Simulation summary

formula  symmetry  system  functional  remark  result  experimental value
CdZnS2  P3m1  (11-20) surface, 3.9 Å film  PBEsol+D3(BJ)  -  surface energy 0.62 J/m²  -
AuScSSe  #156  two-dimensional crystal, 1-layer  PBE+D3(BJ)  doubtful  electron affinity 4.75 eV  -
Ga2AlSb3  #44  (100) surface plane, 6.6 Å thick film  PBE  -  surface energy 0.50 J/m²  -
YTiSi  #129  (100) surface plane, 8.1 Å thick film  PBE  doubtful  magnetic moment 0.27 μB per atom  -
LaAlH6  #166  (11-20) surface plane, 12.9 Å thick film  r²SCAN  -  calculated band gap 2.76 eV  -
GaAl2Sb3  #156  Ga(Al)^{0} center (site 2 of 2), supercell size: 24 atoms  PBE  -  calculated widest gap near the Fermi level 0.319 eV; calculated gap between filled and empty levels 0.319 eV  -
PbSn2O3  #11  -  PBEsol  -  lattice constant a 6.216 Å; lattice constant b 3.907 Å; lattice constant c 9.038 Å; density 7.492 g/cm³; mean distance to the nearest neighbour 2.199 Å; β of the conventional cell 95.77 °  -
La2O3 (lanthanum oxide)  #12  N(O) center (4-fold site), 1-in-24 doping, with -2.4% equibiaxial strain parallel to (10-10)  r²SCAN  doubtful: it includes the strain energy of another functional's geometry  substitution energy 5.69 eV  -
Hf2TiN3  #139  Sn(Hf) center, 1 of 10 replaced  PET-MAD-S 1.6 (machine-learned potential)  -  substitution energy 5.76 eV  -
In2GaAlO6  P-6m2  -  HSE06@PBE  -  calculated widest gap near the Fermi level 3.465 eV; calculated gap between filled and empty levels 3.465 eV  -
TiTaCN  #160  (11-20) surface plane, 9.2 Å thick film  optB86b-vdW  doubtful: it includes the strain energy of another functional's geometry  surface energy 3.32 J/m²  -
zinc-blende SiGe  #216  (110) surface plane, film thickness: 9.9 Å, termination: H  HSE06  -  electron affinity 3.15 eV  -
ThCr2Si2-type BaZn2P2  -  -  r2SCAN+SOC  doubtful: the gap is so narrow that the bands may be crossed or inverted  calculated band gap 0.13 eV  -
cubic tantalum carbide  -  -  PBEsol  -  density of states within about 0.2 eV of the Fermi level 0.314 states/eV per atom; mean Fermi velocity 9.564 10⁵ m/s  -
HfGeO4  I41/a  (001) surface, 10.4 Å film  PBEsol  -  mean distance to the nearest neighbour 1.832 Å; distance between the film's outermost nuclei 9.618 Å; shortest distance between two atoms 1.778 Å  -
BaPtSb  P-6m2  (11-20) surface, 11.5 Å film  PBE  -  surface energy 0.68 J/m²  -
CrPt3Se8  -  sheet  PBE  not the ground state; doubtful: the cell and its end members may not have kept one structure  energy of mixing from CrSe2 and PtSe2 as such sheets 48.04 meV/atom  -
alpha-GeSe  Pnma  sheet, 1 layer  r²SCAN  -  ionization energy 4.61 eV  GeSe (orthorhombic layered, Pnma): ionisation energy 5.48 eV (XPS)
CuZnSe2  R3m  (11-20) surface, 3.9 Å film  PET-OMAD-S (machine-learned potential)  -  surface energy 0.40 J/m²  -
B2 cobalt aluminide  #221  (110) surface plane, 10.0 Å thick film  PBEsol  -  mean distance to the nearest neighbour 2.414 Å; distance between the film's outermost nuclei 8.205 Å; shortest distance between two atoms 2.372 Å  -
IrSbS  Pmn21  (100) surface, 3.8 Å film  revPBE  -  electron affinity 4.32 eV  -
Ge2SiN4  #122  -  PET-MAD-S 1.6 (machine-learned potential)  -  volume 10.6 Å³ per atom  -
Pd2GeSi  #31  (100) surface plane, 3.5 Å thick film  PBEsol  -  density of states within about 0.2 eV of the Fermi level 0.403 states/eV per atom  -
GaSe (gallium selenide)  -  V(Se)^{0} center in a sheet, supercell size: 36 atoms  PBEsol  -  electron affinity 4.64 eV  -